Simulation summary

compound, symmetry, system, theory, remark, result, observed
CoAuGe₂, #31, -3% axial strain in the [100] direction, PET-OMat-S (machine-learned potential), -, "energy relative to the unstrained cell 1.860 meV/atom; uniaxial stress, positive in tension -1.190 GPa", -
ordered Cd₀.₈Hg₀.₂S, #156, -1.6% axial strain in the [0001] direction, PBEsol, -, lattice constant a 4.160 Å; lattice constant c 33.12 Å; density 5.422 g/cm³; mean distance to the nearest neighbour 2.525 Å; shortest distance from Hg to its first shell of neighbours 2.537 Å; longest distance from Hg to its first shell of neighbours 2.546 Å, "unstrained Cd0.8Hg0.2S (phase not stated): density = 5.492 g/cm³ (orthorhombic, calculated from X-ray cell)"
CaCuO2, P4/mmm, +3.6% biaxial strain in the (001) plane, PBE, -, calculated band gap 0.00 eV, unstrained CaCuO2 (P4/mmm): band gap = 1.5 eV
C40 NbSi2, P6222, -, RPBE, -, calculated band gap 0.00 eV, "band gap = 0 eV (a metal, no gap)"
B4 zinc(II) oxide, -, -0.5% axial strain in the [0001] direction, HSE06@PBE, -, calculated smallest direct gap 2.462 eV, "unstrained ZnO (wurtzite, P63mc): band gap = 3.35 eV (300 K, direct)"
Cu₂CdSnTe₂S₂, #42, "+3% (001) biaxial strain, out-of-plane dimension fixed", PBE, -, calculated band gap 0.00 eV, -
In4B3P7, Cm, -, PBE, -, formation energy -0.03 eV/atom, -
Na₃Cr₃VO₈, #12, -, PBE+U, -, lattice constant a 10.35 Å; lattice constant b 6.045 Å; lattice constant c 6.486 Å; β of the conventional cell 122.2 °, -
LaAgO₂, #187, ε_biax = -1.5% in the (0001) plane, PBE, -, lattice constant a 4.140 Å; lattice constant c 4.861 Å; density 6.417 g/cm³; mean distance to the nearest neighbour 2.390 Å; shortest distance from Ag to its first shell of neighbours 2.390 Å; longest distance from Ag to its first shell of neighbours 2.430 Å, -
Bi₃Se₄Br, #12, -0.8% axial strain in the [010] direction, BLYP+D3(BJ), -, calculated smallest direct gap 1.141 eV, -
ordered MnGa₀.₅Al₀.₅, #47, -, r2SCAN, -, density of states at the Fermi level 0.479 states/eV per atom; mean Fermi velocity 4.886 10⁵ m/s; spin polarisation near the Fermi level -38.74 %; largest spin moment on one atom 2.811 μB, -
beta-lithium aluminide, #227, ε_biax = +1% in the (111) plane, MACE-MPA-0 (machine-learned potential), -, volume 16.2 Å³/atom, -
CuCrTiSe₄, #46, -, r2SCAN, -, magnetic moment 0.43 μB/atom, -
BiInSe₃, -, "2D slab, both in-plane lattice constants changed by +1.6%", PBE, -, mean distance to the nearest neighbour 2.837 Å; height between the outermost atoms 6.603 Å; shortest distance from In to its first shell of neighbours 2.721 Å; longest distance from In to its first shell of neighbours 3.006 Å, -
SrSnTi₂O₆, #123, at a pressure of 4 GPa, CHGNet 0.3.0 (machine-learned potential), -, volume 12.0 Å³/atom, -
ordered Ga₀.₂Al₀.₈P, #160, ε_biax = +1% in the (0001) plane, GFN1-xTB (tight binding), -, "energy relative to the unstrained cell 1.948 meV/atom; mean in-plane stress, positive in tension 1.440 GPa", -
cubic Ba₂BiTaO₆, -, ε_biax = +1% in the (110) plane, PET-OMat-S (machine-learned potential), -, "energy relative to the unstrained cell 2.044 meV/atom; mean in-plane stress, positive in tension 1.943 GPa", -
hexagonal trisodium phosphide, #194, -, PBE, -, volume 23.9 Å³/atom, "volume = 23.32 Å³/atom (165 K, diffraction)"
CaZn₂P₂, #164, -, PBEsol, -, lattice constant a 3.986 Å; lattice constant c 6.733 Å; density 4.171 g/cm³; mean distance to the nearest neighbour 2.506 Å; shortest distance from Zn to its first shell of neighbours 2.408 Å; longest distance from Zn to its first shell of neighbours 2.503 Å, "a = 4.038, c = 6.836 Å (trigonal P-3m1 Zintl phase, powder X-ray diffraction refinement)"
Sn4STe3, Pm, -, SevenNet-l3i5 (machine-learned potential), without LO-TO splitting, highest zone-center phonon 185 cm-1, -
ordered Hf₀.₂₅Ti₀.₇₅O₂, #47, -0.8% axial strain in the [010] direction, PBE, -, calculated band gap 1.79 eV, -
rock-salt CdS, Fm-3m, -, TPSS, doubtful: it includes the strain energy of another functional's geometry, energy relative to the zinc blende structure 67.16 meV/atom, -
LaBiSc₂O₆, #164, -, vdW-DF2, -, calculated smallest direct gap 2.199 eV, -
MgZnO2, P3m1, +1.2% biaxial strain in the (0001) plane, PET-OMAD-S (machine-learned potential), -, volume 12.0 Å³/atom, -
Ge (germanium), -, 2D slab, PBE, -, work function 4.69 eV, -
Ti₂Ru₄PtAl₃, #160, +1.5% axial strain in the [0001] direction, PBEsol, -, density of states within about 0.2 eV of the Fermi level 0.354 states/eV per atom, -
TlSr₂AsCl₂, #187, -, PBEsol, -, calculated band gap 0.00 eV, -
As₂S₃ (diarsenic trisulfide), -, "2D slab, +2% in-plane uniaxial strain perpendicular to the shortest lattice vector, other dimensions fixed", PBE+D4, -, ionization potential 5.80 eV, -
Li2BiNbO6, R3, -, GW (G0W0 from PBE), -, calculated smallest direct gap 2.840 eV, -
chalcopyrite LISe, -, -, PBEsol, -, calculated smallest direct gap 1.602 eV, "LiInSe2 (orthorhombic, Pna21): band gap = 2.86 eV (direct)"
CuGaS2, P4/mmm, -, PBEsol, -, elastic constant C13 75.00 GPa; elastic constant C33 188.9 GPa; elastic constant C44 49.93 GPa; Poisson's ratio (Hill average) 0.297; longitudinal speed of sound in a polycrystal 5.739 km/s; transverse speed of sound in a polycrystal 3.083 km/s, -
ordered Mg₀.₈Zn₀.₂Se, #12, -, MACE-MPA-0 (machine-learned potential), -, formation energy -1.07 eV/atom, -